[derived from HSE06, and from the study of doping limits (r2SCAN+rVV10, against HSE06's band edges)] Mg2In2Te5 in P-3m1: width of the Fermi-level window between the doping limits = 0.46 eV
[DFT-r2SCAN] Th6Mn23-type Y6Fe23 in Fm-3m, (100) surface: r2SCAN molecular adsorption energy of CH4 = -0.23 eV
[DD-r2SCANH with spin-orbit coupling] ordered Mg0.25Zn0.75Te in Pmn21, No. 31: theoretical band gap = 2.6 eV; vs experiment: Mg0.25Zn0.75Te (alloy, F-43m): band gap 2.4 eV (UV-vis-NIR transmittance)
[r2SCANh] antiperovskite Ca3GeN: formation energy = -0.8 eV per atom